Simulation summary

With r2SCAN, we obtain for HoAl2 (Fd-3m) a volume of 19.8 Å³ per atom. Calculations on cubic ordered Ba0.5Sr0.5Pd (Fm-3m) with r2SCAN yield a volume of 27.3 Å³ per atom. Calculations on tetragonal Tl5OBr3 (I4/mcm) with r2SCAN+rVV10 yield a volume of 31.2 Å³ per atom. With HSE06+D3, we obtain for BeGa2Se4 (I-4) a volume of 21.3 Å³ per atom. Experiment gives K3Na(SO4)2 (P-3m1) a volume of 14.59 Å³/atom (diffraction). Calculations on aphthitalite (K3Na(SO4)2) with r2SCAN yield a volume of 14.4 Å³ per atom. Calculations on Ag2HgSnS4 (Pmn21) with r2SCAN+rVV10 yield a volume of 24.3 Å³ per atom. With r2SCAN+rVV10, we obtain for orthorhombic HfPdPb (Amm2) a volume of 21.7 Å³ per atom. With r2SCAN, we obtain for orthorhombic Y3Ni2Si3 (Cmcm) a volume of 18.2 Å³ per atom. With r2SCAN+rVV10, we obtain for cubic MgSb2Se4 (Fd-3m) a volume of 28.0 Å³ per atom. With r2SCAN+rVV10, we obtain for orthorhombic TlAsO3 (Pbcm) a volume of 15.8 Å³ per atom. Calculations on orthorhombic BaSc2Sb (Cmcm) with r2SCAN+rVV10 yield a volume of 31.1 Å³ per atom. With r2SCAN, we obtain for Pb8Zn3F22 (P-1) a volume of 14.6 Å³ per atom. Calculations on monoclinic HgFe12O13Cl12 (Pm) with r2SCAN+U yield a volume of 23.1 Å³ per atom. Calculations on tetragonal Li13MgO6(PO4) (P-4) with r2SCAN yield a volume of 9.5 Å³ per atom. Calculations on orthorhombic Th2CoSi3 (Imm2) with r2SCAN+rVV10 yield a volume of 19.6 Å³ per atom. Calculations on BeWN2 (P63/mmc) with r2SCAN yield a volume of 8.3 Å³ per atom. With r2SCAN+rVV10, we obtain for CuGa5Te8 (P-42m) a volume of 29.7 Å³ per atom. Calculations on NaAlTi2O6 (P-3) with r2SCAN yield a volume of 10.8 Å³ per atom. Calculations on trigonal K2PtGe (P-3m1) with r2SCAN yield a volume of 32.8 Å³ per atom. Calculations on orthorhombic BaAcAl6 (Amm2) with r2SCAN yield a volume of 25.1 Å³ per atom. With r2SCAN, we obtain for tetragonal NbSiSb (I4/mmm) a volume of 18.4 Å³ per atom. With r2SCAN+rVV10, we obtain for cubic Hf2TiRe (Fm-3m) a volume of 18.3 Å³ per atom. With r2SCAN+rVV10, we obtain for ZrTaS4 (P2/m) a volume of 20.9 Å³ per atom. Calculations on tetragonal LaCo2Ge2 (I4/mmm) with PBE yield a volume of 17.4 Å³ per atom.